{"compound": "BeS2Zn", "space_group": "Cm, No. 8", "method": "PET-OMAD-S (machine-learned potential)", "bulk modulus [GPa]": 84}
{"compound": "MoNb2O8", "space_group": "P1, No. 1", "system": "(001) biaxial strain, ε = +0.8%", "method": "DFT-r2SCAN", "lowest optical phonon at the zone centre (negative if imaginary) [cm⁻¹]": 62.19, "mean electronic relative permittivity": 4.768, "long-wavelength refractive index (mean over directions)": 2.183}
{"compound": "Se2Ti", "space_group": "Pbca, No. 61", "method": "DFT-r2SCAN", "lowest optical phonon at the zone centre (negative if imaginary) [cm⁻¹]": 57.56}
{"compound": "B5P3Sb2", "space_group": "R3m, No. 160", "method": "DFT-r2SCAN", "energy of formation [eV per atom]": 0.00}
{"compound": "Pd8Te", "space_group": "I4/mmm, No. 139", "system": "+1% uniaxial deformation along [001]", "method": "DFT-r2SCAN", "lattice constant a [Å]": 8.283, "lattice constant c [Å]": 4.092, "density [g/cm³]": 11.58, "mean distance to the nearest neighbour [Å]": 2.747, "shortest distance from Pd to its first shell of neighbours [Å]": 2.745, "longest distance from Pd to its first shell of neighbours [Å]": 2.844}
{"compound": "ordered Hf0.25Zr0.25Ti0.5N", "space_group": "I4/mmm, No. 139", "method": "PET-OMAD-S (machine-learned potential)", "elastic constant C44 [GPa]": 115.5, "Poisson's ratio (Hill average)": 0.259, "longitudinal speed of sound in a polycrystal [km/s]": 7.543, "transverse speed of sound in a polycrystal [km/s]": 4.301, "elastic Debye temperature [K]": 649.0}
{"compound": "rhombohedral LaAlO3", "space_group": "R-3c", "method": "PET-OMAD-S (machine-learned potential)", "mean lattice thermal conductivity at 300 K [W/(m K)]": 6.185, "lattice thermal conductivity across the c axis at 300 K [W/(m K)]": 5.720, "lattice thermal conductivity along the c axis at 300 K [W/(m K)]": 7.117, "mean lattice thermal conductivity at 300 K with a single isotope of each element [W/(m K)]": 6.190, "measured": "thermal conductivity 9 W/(m K) (295 K), thermal conductivity 0.32 W/(cm K) (single crystal, substrate at superconducting YBCO bolometer operating temperature), thermal conductivity 11.5 W/(m K) (295 K, dc heated bar)"}
{"compound": "Ba4CdTe5", "space_group": "I4/mmm", "method": "DFT-HSE06", "calculated smallest direct gap [eV]": 1.555}
{"compound": "Sn9Si", "space_group": "R3m", "system": "+3% biaxial strain in the (0001) plane, other dimensions held", "method": "DFT-r2SCAN", "density of states within about 0.2 eV of the Fermi level [states/eV per atom]": 0.059, "energy relative to the unstrained cell [meV/atom]": 19.76, "mean in-plane stress, positive in tension [GPa]": 2.913}
{"compound": "ScNi2Ge2", "space_group": "I4/mmm", "method": "DFT-PBEsol", "density of states within about 0.2 eV of the Fermi level [states/eV per atom]": 0.765, "shear modulus (Hill average) [GPa]": 43.12, "Young's modulus (Hill average) [GPa]": 117.0, "elastic constant C11 [GPa]": 180.2, "elastic constant C12 [GPa]": 84.94, "elastic constant C13 [GPa]": 127.8}
{"compound": "AuInSe2", "space_group": "R-3m", "method": "DFT-PBEsol", "volume [Å³ per atom]": 27.3}
{"compound": "Au2Cu2InSn", "space_group": "I4mm, No. 107", "method": "PBEsol+D3(BJ)", "remark": "doubtful: it includes the strain energy of another functional's geometry", "energy of formation [eV per atom]": -0.12}
{"compound": "ZrTaWMo", "space_group": "Pm", "method": "DFT-r2SCAN", "volume [Å³ per atom]": 17.6}
{"compound": "Nb2Pt", "space_group": "I4/mcm, No. 140", "system": "at the lattice parameters of Nb2Co", "method": "optB88-vdW", "calculated band gap [eV]": 0.00, "measured": "unstrained Nb2Pt (P42/mnm): band gap 0 eV (a metal, no gap)"}
{"compound": "La3OSn", "space_group": "Pm-3m, No. 221", "method": "PET-OMAD-S (machine-learned potential)", "volume [Å³ per atom]": 25.2}
{"compound": "GePTe3", "space_group": "R-3, No. 148", "system": "(0001) biaxial strain, ε = +3%", "method": "PET-OMAD-S+D3(BJ) (machine-learned potential)", "remark": "without LO-TO splitting", "top optical phonon [cm⁻¹]": 285}